DFT results

Q: What does PBE+U give for Ba3V2O5F2 (I4/mmm)?
A: The total magnetic moment per atom is 0.0 μB per atom.

Q: What does PBEsol give for tetragonal Ba2TiNbO6 (No. 123)?
A: The ΔEf is -3.1 eV per atom.

Task: estimate the PBE+D3(BJ) result for trigonal Zr5S8Se2 (No. 164) (using the Sn5S8Se2 cell parameters).
Answer: conduction-band effective mass 0.65 m_0

Task: estimate the vdW-DF result for orthorhombic Mg3CdF8 (No. 65) (ε_[100] = +3%, uniaxial).
Answer: conduction-band effective mass 0.58 m_0

Task: estimate the SevenNet-l3i5+D3(BJ) (machine-learned potential) result for trigonal MgB2I8 (No. 164).
Answer: ΔEf -0.4 eV per atom

Task: estimate the GFN1-xTB (tight binding) result for tetragonal Ge3Si (No. 115).
Answer: Hill shear modulus 36.68 GPa, E_VRH 94.19 GPa, elastic tensor component C11 126.8 GPa, elastic tensor component C12 38.05 GPa, elastic tensor component C13 54.05 GPa and elastic tensor component C33 107.6 GPa

Task: estimate the r2SCAN result for monoclinic InGaAl2P4 (No. 8).
Answer: avg. NN distance at the P site (4 neighbors) 2.415 Å

Q: What does PBEsol give for tetragonal LaCo2As2 (No. 139) (biaxial ε∥ = +1.5%, (001) plane)?
A: The calculated Eg is 0.0 eV.

Task: estimate the PET-OMAD-S (machine-learned potential) result for orthorhombic Ta2As3 (No. 62).
Answer: wavenumber of the lowest-lying optical phonon at the Brillouin zone centre (negative if imaginary) 11.04 1/cm

Q: What does PET-OMat-S (machine-learned potential) give for TiMnO4 (Cmmm)?
A: The average volume per atom is 10 Å3/atom.

Task: estimate the r2SCAN result for tetragonal PdPb2 (No. 140) (biaxial ε∥ = -1%, (001) plane).
Answer: lattice parameter along the a axis 6.875 Å, unit-cell parameter c 5.962 Å, calculated density 12.28 g/cc, average nearest-neighbor distance 2.972 Å, shortest Pd–neighbor distance in the first coordination shell 2.972 Å and largest Pd–ligand distance in the first coordination shell 2.981 Å
Experimentally, unstrained PdPb2 (CuAl2 type, I4/mcm) has a = 6.849, c = 5.833 Å (X-ray diffraction).

Task: estimate the Stillinger-Weber (force field) result for Cd2ZnTe3 (P3m1).
Answer: elastic tensor component C44 16.84 GPa, VRH Poisson's ratio 0.311, vL (polycrystal) 3.551 km/s, shear sound speed (polycrystalline) 1.858 km/s and Debye temperature ΘD from the average sound velocity 195.0 K

Q: What does HSE06@PBE give for WO3 (P4/nmm)?
A: The calculated Eg is 2.2 eV.
Measurements on WO3 (P21/c) find a band gap of 2.7 eV (n-type).

Task: estimate the r2SCAN result for rhombohedral cadmium metastannate (No. 155).
Answer: conduction-band effective mass 0.19 m_0

Q: What does PBE give for bcc titanium?
A: The total magnetic moment per atom is 0.0 μB per atom.

Task: estimate the PET-OMat-S (machine-learned potential) result for orthorhombic Cu3AsS4 (No. 31) (biaxial ε∥ = +0.5%, (001) plane).
Answer: average volume per atom 19 Å3/atom
As measured, unstrained Cu3AsS4 (Pmn21) has a volume of 18.27 Å³/atom (diffraction).

Q: What does PBE give for rhombohedral BiRuFe2O6 (No. 146) (shear strain of +3.6% between the [0001] and [1-100] directions)?
A: The density of electronic states g(E) within roughly 0.2 eV on either side of the Fermi level is 0.487 states/eV per atom, the spin polarization near the Fermi level is -85.99 %, the maximum site-projected spin moment is 3.622 Bohr magnetons, the strain energy per atom is 0.552 meV per atom and the shear stress τ is 0.943 GPa.

Task: estimate the r2SCAN result for tetragonal Sn2Cd2Se3Te (No. 123).
Answer: average volume per atom 26 Å3/atom

Q: What does PBE+D3(BJ) give for triclinic LiAgAu2Br8 (No. 2)?
A: The conduction-band effective mass is 0.92 m_0.

Task: estimate the PBE result for rhombohedral Hf4VCN4 (No. 160).
Answer: density of electronic states g(E) within roughly 0.2 eV on either side of the Fermi level 0.426 states/eV per atom

Task: estimate the PBE result for a sheet of FeTaSe4.
Answer: work function 4.7 eV

Task: estimate the MACE-MPA-0 (machine-learned potential) result for tetragonal PdNi3Si8 (No. 123).
Answer: compression modulus 152 GPa

Task: estimate the r2SCAN result for tetragonal PbFI (No. 129).
Answer: average nearest-neighbor distance 2.830 Å, lattice parameter along the a axis 4.218 Å and avg. NN distance at the I site (13 neighbors) 3.811 Å
When it is measured, a = 4.237, c = 8.8 Å (single crystal, single-crystal diffraction).

Q: What does PBE+D3 give for 14H-SiC (P3m1) (+1.6% uniaxial strain along [1-100])?
A: The calculated minimum direct band gap is 2.857 eV.
Experimentally, unstrained SiC (3C, F-43m) has a smallest direct gap of 6.0 eV (298 K).